BS5Ta4 in C2/m, no. 12 by r²SCAN => mean atomic volume 18 Å^3/atom
CrGeZr in P-62m, no. 189 by r²SCAN => mean atomic volume 17 Å^3/atom
Ba4NaO12Pu3 in C2/m, no. 12 by r2SCAN+U => mean atomic volume 16 Å^3/atom
Ag3Ga2Zn in Pmmn, no. 59 by r²SCAN => mean atomic volume 17 Å^3/atom
Be2O15Rb2Si6 in Cmc21, no. 36 by r²SCAN => mean atomic volume 14 Å^3/atom
CoNbO6Ra2 in I4/mmm, no. 139 by r2SCAN+U => mean atomic volume 14 Å^3/atom
N4NbZr4 in I4/m, no. 87 by r²SCAN => mean atomic volume 13 Å^3/atom
Cr2Ga4Hf in I4/mmm, no. 139 by r²SCAN => mean atomic volume 16 Å^3/atom
Cu3MnZn12 in P4/mmm, no. 123 by r²SCAN => mean atomic volume 13 Å^3/atom
Al4Ba2GaSi3 in P-4m2, no. 115 by r²SCAN => mean atomic volume 22 Å^3/atom
BaNi12P6 in R-3m by r²SCAN => mean atomic volume 13 Å^3/atom
Cl5PbRb3 in Pnma, no. 62 by r2SCAN+rVV10 => mean atomic volume 31 Å^3/atom; vs measured: volume = 31.65 Å³/atom (diffraction)
BaCaGa in C2/m, no. 12 by r²SCAN => mean atomic volume 36 Å^3/atom
Ce2Na3Se6U in C2/m, no. 12 by r2SCAN+rVV10 => mean atomic volume 27 Å^3/atom
CuIn4Ni in P4/mmm, no. 123 by r²SCAN => mean atomic volume 20 Å^3/atom
(NH4)2Fe3(P2O7)2·2H2O in P21/c by r2SCAN+U+rVV10 => mean atomic volume 9 Å^3/atom; vs measured: volume = 9.66 Å³/atom (173 K, diffraction)